Calculated properties

compound	space group	case	functional	remark	calculated energy gap [eV]	expt.
CaBiSe2F	P4/nmm	-	mBEEF	-	0.77	-
Ni5AsTe2	Fmmm	-	LDA	-	0.00	-
HfTa4CN3	Cm	-	r2SCAN	-	0.00	-
RbKSrCr2O8	R3m	-	HSE06	-	4.49	-
Fe5AlSi4	P4/mmm	-	HSE12s	-	0.00	-
(11-20)-oriented BaAgZn2 surface	R-3m	4.5 Å thick layer	PBEsol	-	0.00	-
(10-10)-oriented KBiS2 surface	P-3m1	10.5 Å thick layer	optB86b-vdW	-	1.52	bulk KBiS2 (R-3m): band gap = 1.55 eV (powder, diffuse reflectance)
(100)-oriented MnFe2Pt surface	I4/mmm	3.6 Å thick layer	PBEsol+DMFT	not the ground state	0.00	-
PtF4	I41md	-	HSE06	doubtful: two programs disagree under PBEsol	3.40	-
(100)-oriented Mn3Fe4 surface	I4mm	4.9 Å thick layer	PBEsol	doubtful	0.00	-
Co8In	I4/mmm	-	PBEsol+DMFT	-	0.00	-
Pb3S2Se	P21/m	(010) surface, 4.2 Å film	TASK	-	2.73	-
Sc3CP	Cmcm	(110) surface, 13.3 Å film	HSE06	-	0.00	-
Mn2Fe2PdNi3	P4/mmm	-	PBEsol	-	0.00	-
Na3LiNpO5	Cm	-	PBEsol+SOC	-	0.60	-
CaNiSi2	-	(11-20) film, about 8 Å thick (on the ordered crystal's own axes), with Sr for the outermost Ca	HSE03+SOC	-	0.00	-
YAsS4	P-1	-	HSE06+D3	-	2.59	-
TiSn2TaSe8	P2/m	-	SOGGA	-	0.00	-
Ca2ZnN2	I4/mmm	-	HSE06@PBE	-	1.82	band gap = 1.6 eV (crystalline Ca2ZnN2, powder)
Rh2NiAl	Fm-3m	-	HISS	-	0.00	-
(10-11)-oriented Y3Pd3Ag2 surface	P63/mcm	11.0 Å thick layer	BEEF-vdW	-	0.00	-
InAlAsSb	R3m	(11-20) surface, 8.6 Å film	HSE06	-	1.46	-
(100)-oriented CaMgCu surface	Pbcm	17.1 Å thick layer	vdW-DF2	-	0.00	-
Y3RhGa3Sn2	-	(10-10)-oriented film, thickness ≈ 12 Å, indices referred to the ordered cell, Ge substituted for the outermost Sn	r2SCAN	-	0.00	-
MgLaCu2	-	(10-10)-oriented film, ~8 Å thick, outermost Cu replaced by Ag	HSE06	-	0.00	-
(101)-oriented Rb2TeBr4I2 surface	I4/m	19.1 Å thick layer	HSE06	-	2.55	-
MgZrN2	R-3m	-	TASK	-	1.83	-
TaNiSi	Pnma	-	HISS	-	0.00	-
TaNb3Ru12	Im-3m	-	HSE06	-	0.00	-
(11-20)-oriented AcCuTeO6 surface	P312	10.4 Å thick layer	HISS	-	2.25	-
(001)-oriented PbF3 surface	Fm-3m	13.5 Å thick layer	HSE06	-	3.42	-
(10-10)-oriented BaPdAg2In4 surface	R-3m	6.7 Å thick layer	BLYP	-	0.00	-